Crystal; Symmetry; Case; experimental value; Functional; Remark; Result
PtCuGaMg; F-43m; -; -; HSE06; without LO-TO splitting; top zone-centre optical mode 290 cm⁻¹
HfV2WO10; P4; 7.5 GPa; -; PBEsol; -; cell volume per atom 11.8 Å³/atom
W3MoS8; Imm2; -1% biaxial strain in the (010) plane; Mo0.25W0.75S2 (alloy, P63/mmc): band gap = 2.27 eV (1 layer, 300 K, scanning tunnelling spectroscopy); LDA; -; calculated lowest direct bandgap 1.540 eV
ordered Mg0.25Hg0.75S; R3m; uniaxial [1-100] strain of -1%; -; PBEsol; -; cell volume per atom 24.7 Å³/atom
ordered W0.25Mo0.75S0.5Te1.5; Imm2; -; -; r²SCAN+rVV10; -; CBM effective mass 0.61 m_e
Ti2VMo2; R-3m; -; -; WC; -; calculated energy band gap 0.00 eV
In2GaB2N5; Cm; -; -; r2SCAN; -; "mass density 6.354 g/cm3; nearest-neighbor distance averaged over all atoms 1.760 Å; lattice constant a 9.750 Å; unit-cell parameter b 3.017 Å; lattice parameter c 7.725 Å; conventional unit-cell parameter β 115.9 °"
ordered Mg0.25Hg0.5Zn0.25Te; R3m; R3m-type order, 30% pairs of dissimilar atoms; -; mBEEF; doubtful: it includes the strain energy of another functional's geometry; heat of formation -0.50 eV/atom
Ba8Cd3Cu3Zn2; P1; -; -; PBEsol; -; heat of formation -0.11 eV/atom
ordered LaTiHf0.5Zr0.5Pt2; C222; cell parameters taken from La2Sc2HfZrPt4; -; HSEsol+SOC; -; calculated energy band gap 0.00 eV
Ca4HgPb2; R-3m; -; -; N12; -; K0 31 GPa
TiVO4; I-4m2; cell parameters taken from TiNbO4; -; TPSS; -; "mean density of states in a window of roughly ±0.2 eV centred on EF 0.616 states/eV per atom; near-EF spin polarization 99.89 %; largest local magnetic moment (spin contribution) 1.029 Bohr magnetons"